Simulation summary

According to HSE, Na2RuI6 (R-3, No. 148) (remark: doubtful: it includes the strain energy of another functional's geometry) has a formation energy of -0.74 eV per atom. At the GGA-PBEsol level, AlBN2 (Pmn21) shows a volume of 8.0 Å³ per atom. According to r²SCAN, InTaO4 (I41/a) (on the lattice of BiTaO4) (remark: without LO-TO splitting) has a highest zone-center phonon of 741 cm⁻¹. In experiments on unstrained InTaO4 (P2/c), the highest zone-centre phonon is 829 cm⁻¹ (powder, Raman scattering). According to GGA-PBEsol, alpha-MgH2 (P42/mnm) (at 3 GPa) has an elastic constant C33 of 149.2 GPa, an elastic constant C44 of 39.89 GPa, a Poisson's ratio (Hill average) of 0.321, a longitudinal speed of sound in a polycrystal of 7.929 km/s, a transverse speed of sound in a polycrystal of 4.074 km/s and an elastic Debye temperature of 641.7 K. According to optB88-vdW, CsAlSe2 (C2/c, No. 15) has a hole mass (harmonic mean over directions) of 1.504 m_e. At the PBEsol+DMFT level, SrFe2Sb2 (P-3m1, No. 164) shows a largest lasting moment of a d shell in the paramagnet of 2.235 μB and a largest instantaneous moment of a d shell of 2.543 μB. According to HSE, CaZn2Sn (Fm-3m) has a calculated band gap of 0.00 eV. According to PBEsol+U, LiAg3TiSe4 (P-43m, No. 215) has a static dielectric constant of 12.7. According to HSE03+SOC, CoPdSn2 (P-3m1, No. 164) has a volume of 18.2 Å³ per atom. According to Stillinger-Weber (force field), ZnHgSe2 (Cm, No. 8) (uniaxial [001] strain of +2%) has a lowest optical phonon at the zone centre (negative if imaginary) of 51.34 cm⁻¹. At the HSE level, BaSr2CaO4 (P4/mmm, No. 123) shows a calculated band gap of 3.85 eV. According to GGA-PBEsol, In3Al2GaSb6 (P31m) (+1.5% biaxial strain in the (0001) plane, other dimensions held) has a lowest optical phonon at the zone centre (negative if imaginary) of 35.06 cm⁻¹. At the HSE level, Ge7C (Cm, No. 8) shows a formation energy of 0.30 eV per atom. According to GGA-PBEsol, VIrGa (I4mm) has an elastic Debye temperature of 384.4 K. At the SCAN+rVV10 level, MoWGe4 (Cmmm, No. 65) (6 GPa) shows a density of states within about 0.2 eV of the Fermi level of 0.148 states/eV per atom. At the PBEsol+SOC level, YTiIr2 (P4/mmm, No. 123) shows a calculated band gap of 0.00 eV. According to SevenNet-0 (machine-learned potential), Al3BSb3As (Amm2, No. 38) has a volume of 24.9 Å³ per atom. According to r²SCAN, NaRhS2 (R-3m, No. 166) has an electron effective mass of 0.40 electron masses. According to HSE, stannite-type Cu2ZnSiTe4 has a volume of 26.9 Å³ per atom. At the PBE0 level, Bi2TlO4F (C2/m, No. 12) shows a calculated smallest direct gap of 3.417 eV. According to r²SCAN, In3Sn (I4/mmm, No. 139) (remark: doubtful) has a density of states within about 0.2 eV of the Fermi level of 0.415 states/eV per atom. According to rVV10, PdNb2S4Se2 (C2/m, No. 12) (uniaxial [010] strain of -0.5%) has a lowest optical phonon at the zone centre (negative if imaginary) of 73.25 cm⁻¹. At the BEEF-vdW level, TiRhCuPb (F-43m, No. 216) shows a formation energy of -0.12 eV per atom. At the GGA-PBEsol level, NaCaCdSb (F-43m) shows a bulk modulus of 34 GPa. At the GGA-PBEsol level, Lu2GaTe (R-3m, No. 166) shows a density of states within about 0.2 eV of the Fermi level of 0.338 states/eV per atom, a mean Fermi velocity of 6.151 10⁵ m/s, a shear modulus (Hill average) of 32.22 GPa, a Young's modulus (Hill average) of 83.25 GPa, an elastic constant C11 of 102.3 GPa and an elastic constant C12 of 37.52 GPa. According to GGA-PBEsol, AgInTe2 (I-42m, No. 121) ((110) biaxial strain, ε = +0.5%) has an energy relative to the unstrained cell of 0.239 meV/atom and a mean in-plane stress, positive in tension of 0.230 GPa. According to LAK, ZrCuGe (P63/mmc, No. 194) (remark: doubtful: it includes the strain energy of another functional's geometry) has a formation energy of -0.53 eV per atom. According to GGA-PBEsol, In2Al3PAs4 (I-4m2, No. 119) (4 GPa) has a calculated band gap of 1.09 eV. According to GFN1-xTB (tight binding), In3Al2P3As2 (Imm2, No. 44) has a volume of 24.6 Å³ per atom. At the SevenNet-l3i5 (machine-learned potential) level, argyrodite Li6PO5Cl shows a volume of 11.2 Å³ per atom. According to r2SCAN0, CsCl-type CsI (Pm-3m, No. 221) (1 GPa) has a calculated band gap of 6.05 eV. In the lab, CsI (Pm-3m) at ambient pressure shows a band gap of 6.2 eV. At the vdW-DF-cx level, MgLu3C (Pm-3m, No. 221) shows a lowest optical phonon at the zone centre (negative if imaginary) of 82.29 cm⁻¹.